Calculated properties

GeS₂Se₂Sn, two-dimensional structure / r2SCAN / ionization energy 6.15 eV
Hf₂S₃Se, two-dimensional structure, uniaxial strain of +0.75% in the sheet plane, transverse to the shortest primitive vector / RPBE / electron affinity 4.96 eV
S₂Te₂VW in P3m1, #156, (0001) in-plane biaxial strain of +4.5%, no out-of-plane cell relaxation / r²SCAN+rVV10 / density of states at the Fermi level 0.190 states/eV per atom / spin polarisation near the Fermi level 76.00 % / largest spin moment on one atom 1.112 μB
AgO₃Ta in R3̄c, #167 / CHGNet 0.3.0 (machine-learned potential) / volume 12.5 Å³ per atom; vs experiment: AgO3Ta (R3c): volume 12.10 Å³/atom (diffraction)
SSeW, two-dimensional structure, +2.4% in-plane biaxial strain / r2SCAN (remark: doubtful) / ionization energy 5.81 eV
AlLaO₄Pb in I4mm, #107 / SevenNet-l3i5 (machine-learned potential) / elastic constant C44 30.50 GPa / Poisson's ratio (Hill average) 0.349 / longitudinal speed of sound in a polycrystal 5.094 km/s / transverse speed of sound in a polycrystal 2.455 km/s / elastic Debye temperature 346.5 K
Ga₂Ge₂O₅ in P3̄m1, #164 / r²SCAN+rVV10 / electron effective mass 0.83 electron masses
AlB7P8 in Pmm2, at 2 GPa / rev-vdW-DF2 / volume 15.9 Å³ per atom
WMo3S3Se5 in P3m1, +2.4% biaxial strain in the (0001) plane / PET-OMAD-S+D3(BJ) (machine-learned potential) / volume 18.4 Å³ per atom
ScSe in P3̄m1, #164, biaxially strained by +1% in the (0001) plane / PBE+D3(BJ) / lattice constant a 3.796 Å / lattice constant c 21.13 Å / density 4.682 g/cm³ / mean distance to the nearest neighbour 2.661 Å / shortest distance from Se to its first shell of neighbours 2.595 Å / longest distance from Se to its first shell of neighbours 2.807 Å
N₄NbTaV₂ in Pmm2, #25 / r2SCAN (remark: doubtful: it includes the strain energy of another functional's geometry) / formation energy -1.29 eV per atom
CdSb₄Zn₅ in P4̄2m, #111 / LDA (remark: doubtful) / density of states within about 0.2 eV of the Fermi level 0.267 states/eV per atom
AsGa₂P in P4̄m2, #115 / GW (G0W0 from PBE) / theoretical band gap 1.81 eV; vs experiment: AsGa2P (alloy, F-43m): band gap 2.0 eV (300 K)
AlGaIn₄N₆ in Cm, #8 / PBEsol / hole mass (harmonic mean over directions) 0.161 m_e
ZrN in P-6m2 / PET-OMAD-S (machine-learned potential) / shear modulus (Hill average) 112.1 GPa / Young's modulus (Hill average) 287.9 GPa / elastic constant C11 378.1 GPa / elastic constant C12 130.5 GPa / elastic constant C13 116.8 GPa / elastic constant C33 540.1 GPa; vs experiment: ZrN (Fm-3m): shear modulus 160 GPa; ZrN (fcc, Fm-3m): Young's modulus 510 GPa
cubic GeTe in Fm-3m / HSE06 / theoretical band gap 0.58 eV; vs experiment: GeTe (amorphous): optical gap 0.7 eV (298 K, Tauc gap)